[MS2] wurtzite InN: volume = 15.6 Å³/atom [expt.: volume = 15.39 Å³/atom (diffraction)]
[HSEsol] olivine LiMgO4P: lattice constant a = 10.068 Å, lattice constant b = 5.854 Å, lattice constant c = 4.647 Å [expt.: a = 10.147, b = 5.909, c = 4.692 Å (diffraction, on the paper's own axes)]
[r2SCAN0] zinc blende TeZn, on the r2SCAN+rVV10 structure: calculated band gap = 3.29 eV [expt.: band gap = 2.26 eV (cubic, 300 K)]
[vdW-DF2] orthorhombic BeSiN2 [Pna21]: lattice constant a = 5.043 Å, lattice constant b = 5.825 Å, lattice constant c = 4.753 Å [expt.: a = 2.869, c = 4.668 Å (mean value; basic cell, superstructure ignored, on the paper's own axes)]
[BLYP, Reuss's bound, as under hydrostatic pressure] hexagonal La2O3: bulk modulus = 103 GPa [expt.: bulk modulus = 113 GPa (A-type hexagonal)]
[HSE06+D3] CaGa2O4 [Pna21, No. 33]: electronic permittivity = 3.14
[HSEsol] rhombohedral perovskite AlLaO3: bulk modulus = 211 GPa [expt.: bulk modulus = 195.8 GPa (average of Carpenter et al.'s measured elastic constants)]
[BEEF-vdW] YAlO3 [Pnma]: lattice constant a = 5.385 Å, lattice constant b = 7.457 Å, lattice constant c = 5.231 Å [expt.: a = 3.68 Å (perovskite, pseudocubic one-formula cell, on the paper's own axes)]
[r2SCAN meta-GGA] Si-wadeite (K2O9Si4): formation energy = -2.89 eV/atom [expt.: K2O9Si4 (β): formation enthalpy = -4330.4 kJ/mol (298 K)]
[r2SCAN meta-GGA] Ge2Hf3 [P4/mbm, No. 127]: cohesive energy = 6.18 eV per atom
[r2SCANh] Hg3Te4Tl2 [C2/c, No. 15]: calculated band gap = 1.65 eV [expt.: optical gap = 0.9 eV (at an unstated temperature)]
[GGA-PBE] Heusler Co2GeMn: lattice constant a = 5.735 Å [expt.: a = 5.743 Å (Heusler)]
[SCAN] D023 Al3Zr: volume = 17.2 Å³/atom [expt.: volume = 17.26 Å³/atom (diffraction)]
[PBE+D3] orthorhombic AlO3Sm: electronic permittivity = 4.38
[HSEsol] BaMn2P2 [I4/mmm, No. 139]: calculated band gap = 0.95 eV
[HSEsol] rock salt InTe: TO phonon at Γ = 85.9 cm⁻¹